{"compound": "Ce2TeS", "space_group": "P4/mmm", "system": "+1% biaxial strain in the (100) plane", "method": "RPBE+D3", "remark": "doubtful", "electronic DOS in a window of about ±0.2 eV centered on the Fermi energy [states/eV per atom]": 3.434, "spin polarization ratio near the Fermi energy [%]": 70.66}
{"compound": "trigonal ordered Ga0.25Al0.75N", "space_group": "P3m1", "system": "-1.5% (0001) biaxial strain", "method": "GW (G0W0@PBE)", "theoretical minimum direct energy gap [eV]": 4.888, "expt.": "Ga0.25Al0.75N (alloy, wurtzite, P63mc): band gap 5.25 eV (film, 300 K, deep-UV photoluminescence)"}
{"compound": "ScGa2AlO6", "space_group": "Cm", "method": "DFT-PBEsol", "mean atomic volume [A^3/atom]": 10.9}
{"compound": "monoclinic antimony telluride (Sb2Te3)", "space_group": "C2/c", "system": "under 2 GPa pressure", "method": "PET-OMat-S (machine-learned potential)", "remark": "doubtful: it includes the strain energy of another functional's geometry", "enthalpy difference with respect to the R-3m structure [meV atom⁻¹]": 120.6}
{"compound": "hexagonal CuNi", "space_group": "P-6m2", "method": "DFT (LDA)", "theoretical band gap [eV]": 0.00}
{"compound": "trigonal ZrSi3C2Ge2", "space_group": "P3m1", "method": "TPSS", "theoretical band gap [eV]": 0.00}
{"compound": "trigonal WSeTe", "space_group": "P-3m1", "system": "+1% (0001) biaxial strain", "method": "r²SCAN+D3(BJ)", "theoretical band gap [eV]": 0.74}
{"compound": "orthorhombic manganese selenate (MnSeO4)", "space_group": "Cmcm", "method": "rev-vdW-DF2", "net magnetic moment μ [μB/atom]": 0.83}
{"compound": "Zr2InC MAX phase", "system": "-1% (0001) biaxial strain", "method": "DFT-PBEsol", "mean atomic volume [A^3/atom]": 17.7}
{"compound": "orthorhombic La2IrAuSi2", "space_group": "Imm2", "system": "ε_[100] = -1.5%, uniaxial", "method": "DFT-PBEsol", "mean atomic volume [A^3/atom]": 21.8}
{"compound": "Ga4PAs3", "space_group": "Amm2", "method": "GW (G0W0@PBE)", "theoretical minimum direct energy gap [eV]": 1.558, "expt.": "Ga4PAs3 (alloy, F-43m): band gap 1.72 eV (film, photoluminescence)"}
{"compound": "monoclinic HfTi2TaN4", "space_group": "P2/m", "method": "PET-OMat-S (machine-learned potential)", "mean atomic volume [A^3/atom]": 10.5}